DFT results

Calculations on LaTiPt2Ga (I-4m2) with DFT-HSE06 (remark: without LO-TO splitting) yield a highest phonon wavenumber at q = 0 (without LO–TO splitting) of 243 cm⁻¹. With DFT-HSE06, we obtain for In2SeCl4 (I4/mmm) (remark: without LO-TO splitting) a highest phonon wavenumber at q = 0 (without LO–TO splitting) of 266 cm⁻¹. Calculations on hcp ruthenium (+1.5% uniaxial strain along [11-20]) with GFN1-xTB (tight binding) (remark: without LO-TO splitting) yield a highest phonon wavenumber at q = 0 (without LO–TO splitting) of 200 cm⁻¹. Calculations on HfRu2As2 (I4/mmm) (on the lattice of HfRu2P2) with DFT-HSE06 (remark: without LO-TO splitting) yield a highest phonon wavenumber at q = 0 (without LO–TO splitting) of 452 cm⁻¹. With DFT-PBEsol, we obtain for PtPdTe4 (P-3m1) (remark: without LO-TO splitting) a highest phonon wavenumber at q = 0 (without LO–TO splitting) of 188 cm⁻¹. Calculations on Sr2Ni2GaGe (P4mm) with DFT-HSE06 (remark: without LO-TO splitting) yield a highest phonon wavenumber at q = 0 (without LO–TO splitting) of 226 cm⁻¹. With DFT-r2SCAN, we obtain for TiAu2 (I4/mmm) (+2.4% uniaxial strain along [100], other dimensions held) (remark: without LO-TO splitting) a highest phonon wavenumber at q = 0 (without LO–TO splitting) of 211 cm⁻¹. With DFT-r2SCAN, we obtain for wurtzite HgTe (P63mc) (remark: without LO-TO splitting) a highest phonon wavenumber at q = 0 (without LO–TO splitting) of 134 cm⁻¹. In experiments on HgTe (zinc blende, F-43m), the highest zone-centre phonon is 116 cm⁻¹ (film, 1.5 K, resonant Raman scattering). With SevenNet-l3i5 (machine-learned potential), we obtain for Cs2KZrOCl5 (I4mm) (remark: without LO-TO splitting) a highest phonon wavenumber at q = 0 (without LO–TO splitting) of 786 cm⁻¹. With DFT-PBEsol, we obtain for Nb2Pd (P4/nmm) (remark: without LO-TO splitting) a highest phonon wavenumber at q = 0 (without LO–TO splitting) of 241 cm⁻¹. With PET-OMat-S (machine-learned potential), we obtain for Hg2Zn4S5Se (R3m) (-1% biaxial strain in the (0001) plane) (remark: without LO-TO splitting) a highest phonon wavenumber at q = 0 (without LO–TO splitting) of 322 cm⁻¹. With DFT-PBEsol, we obtain for Zr2Si (dizirconium silicide) (I4/mcm) (+0.8% biaxial strain in the (001) plane) (remark: without LO-TO splitting) a highest phonon wavenumber at q = 0 (without LO–TO splitting) of 333 cm⁻¹.